First-principles data

Within MACE-MPA-0 (machine-learned potential), Fe₇CoNi₆ [P4/mmm] (uniaxially strained by +1.2% along [001]) is found to have an atomic volume of 11.5 Å³/atom. LiHgP [F-43m] (+3% biaxial strain parallel to (111)) was studied in PBE+D3(BJ), where its atomic volume equals 19.4 Å³/atom. Within PBE+D3(BJ), In3GaS4 [P3m1] is found to have an atomic volume of 25.0 Å³/atom. Within r²SCAN+rVV10, lead sulfide [P6₃mc] is found to have an atomic volume of 27.0 Å³/atom. In experiments on PbS (Fm-3m), the volume is 26.15 Å³/atom (diffraction). Within DFT (PBEsol), CoNiB₂ [Amm2] is found to have an atomic volume of 7.7 Å³/atom. Within DFT (PBE), ordered Hf₀.₈Zr₀.₂N [I4/mmm] is found to have an atomic volume of 11.7 Å³/atom. Within GFN1-xTB (tight binding), Pt₅S₄ [P2₁/c] is found to have an atomic volume of 18.3 Å³/atom. Within DFT (PBE), Ta₃Ag [Pm-3m] is found to have an atomic volume of 18.0 Å³/atom.